compound & space group & case & method & remark & result & expt. \\
\hline
La3Si2 & P4/mbm & Ge substituting for Si, 1 in 12 & r²SCAN & - & substitutional energy -0.37 eV & - \\
WMoSe2Te2 & P3m1 & P substituting for Se (next to 3 W), 12.5% P & LDA & doubtful & total magnetization of the cell 0.379 μ_B; maximum spin magnetic moment on a single atom 0.107 μ_B & - \\
hcp copper & P6$_{3}$/mmc, hexagonal & - & EAM (force field) & - & average volume per atom 11.8 Å³/atom & Cu (Fm-3m): volume = 11.58 Å³/atom (diffraction) \\
rhombohedral TaSiC$_{2}$(11$\bar{2}$0) slab & R3m, rhombohedral & slab thickness = 6.4 Å & GGA-PBEsol & - & ionization potential (IP) 4.31 eV & - \\
GeSb$_{2}$Te$_{4}$ (GST124) & - & neutral Te-on-Ge antisite defect in a sheet, 28-atom supercell, referenced to the pure elements & GGA-PBEsol & - & ΔE$_{f}$ 0.67 eV & - \\
HfS2 & P63mc & sheet, 1 layer & LDA & - & electron affinity χ 5.39 eV & - \\
TiSiN2O & Cc & (010) surface, 11.6 Å film & GGA-PBEsol & - & computed E$_{g}$^dir 1.864 eV & - \\
double perovskite strontium aluminum tantalate & - & neutral Al-on-Ta antisite defect, supercell of 40 atoms & GGA-PBE & - & average outward relaxation of the first-neighbor shell around the defect -0.034 Å; largest atomic shift in the host crystal 0.079 Å & - \\